First-principles data

[DFT (PBE)] trigonal In₂GaP₃ [P3m1], +1% (0001) biaxial strain: strain energy = 1.838 meV per atom, average in-plane normal stress (+ tensile, − compressive) = 1.307 GPa
[PET-MAD-S 1.6 (machine-learned potential)] rhombohedral Al₄C₂Sn [R3m]: V/N = 15.2 Å³ per atom
[DFT (PBEsol)] tetragonal Pb₂ZrTiO₆ [I4/m]: hole effective mass (harmonic mean over directions) = 0.660 m_e
[WC] monoclinic Cd₂Sc₂InGaO₈ [C2/m], -1% (010) biaxial strain (remark: doubtful): hole effective mass (harmonic mean over directions) = 1.486 m_e
[DFT (PBEsol)] tetragonal ScGaY₂N₄ [P4̄2m]: hole effective mass (harmonic mean over directions) = 1.353 m_e, Voigt–Reuss–Hill shear modulus = 32.33 GPa, polycrystalline Young's modulus (Hill) = 89.65 GPa, C11 = 174.2 GPa, C12 = 114.9 GPa
[DFT (PBEsol)] ZrS [P63/mmc]: theoretical Eg = 0.00 eV; vs measured: ZrS (NaCl type, Fm-3m): band gap = 0 eV (a metal, no gap)
[DFT-LDA] rock-salt PbS: longitudinal sound velocity vl (polycrystalline) = 3.685 km s⁻¹, polycrystalline shear wave velocity = 2.066 km s⁻¹, θD from the mean sound velocity = 235.8 K; vs measured: longitudinal speed of sound = 3.46 km/s (NaCl type), transverse speed of sound = 1910 m/s (NaCl type), Debye temperature = 227 K (cubic, single crystal)
[DFT (PBEsol)] orthorhombic NiB [Pnma]: D_calc = 7.337 g cm⁻³, nearest-neighbor distance averaged over all atoms = 1.946 Å, length of lattice vector a = 5.421 Å, lattice constant b = 2.960 Å, cell parameter along the c axis = 3.922 Å, average Ni-site bond length (7 nearest neighbors) = 2.135 Å; vs measured: NiB (CrB type, Cmcm): density = 7.13 g/cm³
[PET-OMat-S (machine-learned potential)] monoclinic Pt₃NiGe₂Si₂ [Pm], -1.2% (001) biaxial strain: strain energy = 3.205 meV per atom, average in-plane normal stress (+ tensile, − compressive) = -2.790 GPa
[DFT (PBEsol)] trigonal Hg₂SSe [P3m1], under uniaxial strain of -1% in the [0001] direction: average lateral strain = 0.324 %
[DFT-LDA] rock-salt SnSe [Fm-3m]: V/N = 25.7 Å³ per atom; vs measured: volume = 27.27 Å³/atom (diffraction)
[DFT (r2SCAN)] LuFe6Ge3Si3 [P-6m2], spins alternating (0001) planes (remark: doubtful: it includes the strain energy of another functional's geometry): energy difference E − E(FM start) = -28.31 meV per Fe atom
[DFT (r2SCAN)] orthorhombic Cd₅SSe₂Te₂ [Imm2]: length of lattice vector a = 4.439 Å, lattice constant b = 4.440 Å, cell parameter along the c axis = 31.02 Å, D_calc = 5.471 g cm⁻³, nearest-neighbor distance averaged over all atoms = 2.676 Å
[PET-OMat-S (machine-learned potential)] trigonal TaW₂Mo₂C₅ [P3m1], P = 4.5 GPa: V/N = 10.6 Å³ per atom
[PET-OMAD-S (machine-learned potential)] C15 Au₂Pb, -1.6% (001) biaxial strain (remark: without LO-TO splitting): highest-frequency Γ mode without LO–TO splitting = 180 cm⁻¹
[DFT (r2SCAN)] orthorhombic LiFe₅O₄F₈ [Cmmm]: largest atomic spin magnetic moment = 4.140 μB